With PET-OMat-S (machine-learned potential), we obtain for tetragonal CrLaRuSi₂ [I4̄m2] a GH of 63.18 GPa, a modulus of elasticity (Hill average) of 159.4 GPa, an elastic stiffness coefficient c11 of 190.1 GPa, an elastic stiffness coefficient c12 of 73.11 GPa, an elastic stiffness coefficient c13 of 83.74 GPa and an elastic stiffness coefficient c33 of 144.9 GPa.

Calculations on monoclinic PdSi₃Zr₃ [C2/m] (+4.5% biaxial strain parallel to (001), zero out-of-plane strain) with PET-OMAD-S (machine-learned potential) yield a strain-induced change in total energy of 65.07 meV per atom and an average in-plane stress (σxx + σyy)/2 (tensile > 0) of 12.39 GPa.

With DFT (PBEsol), we obtain for tetragonal Ba₂Ca₄O₈Ti [I4/mmm] (cell parameters taken from Ba₂Sr₄TiO₈) a median energy of optical transitions of 7.091 eV.

Calculations on monoclinic Cu₇Sn₃ [C2/m] (uniaxial [001] strain of -1.5%) with DFT (r2SCAN) yield a first-shell Sn bond distance (max.) of 3.102 Å and an average transverse strain of 0.676 %.

Calculations on VP2S6 [R3] with r2SCAN+D3(BJ) yield an E_form of -0.6 eV/atom.

Calculations on MgCdHg2Te4 [I-42m] with DFT (r2SCAN) yield a mean atomic volume of 35 A^3/atom.

Calculations on monoclinic Mg₈Se₁₆Si₃Ti [Pm] with DFT (r2SCAN) yield a calculated smallest valence-to-conduction band gap at the same k-point of 2.121 eV.

Experiment gives Hf2Ga3 (Fdd2) a volume of 17.53 Å³/atom (diffraction). Calculations on Hf2Ga3 [P-1] with DFT (r2SCAN) yield a mean atomic volume of 18 A^3/atom.

With DFT (PBEsol), we obtain for tetragonal BiCuIn₂Se₂ [I4̄m2] (remark: without LO-TO splitting) a highest-frequency Γ mode without LO–TO splitting of 192 cm^-1.

In experiments on unstrained NiSeO3 (Pnma), the ordered moment is 2.11 μB (for Ni, 2.3 K, neutron powder diffraction). Calculations on NiSeO3 [Pnma] (-4.5% biaxial strain in the (001) plane) with hybrid DFT (HSE06) (remark: not the ground state) yield a harmonic average of the effective mass of holes over crystal directions of 2.610 mₑ, a maximum atom-resolved spin moment of 1.755 Bohr magnetons, a strain-induced change in total energy of 27.36 meV per atom and an average in-plane stress (σxx + σyy)/2 (tensile > 0) of -9.459 GPa.

Calculations on hexagonal C₂InPbSc₄ [P6̄m2] with DFT (PBEsol) yield a lowest optical phonon frequency at Γ (imaginary shown as negative) of 47.99 cm^-1.

With SOGGA, we obtain for orthorhombic B₄PtV₃ [Pmmm] (+3% biaxial strain parallel to (001), zero out-of-plane strain) a calculated bandgap of 0.0 eV.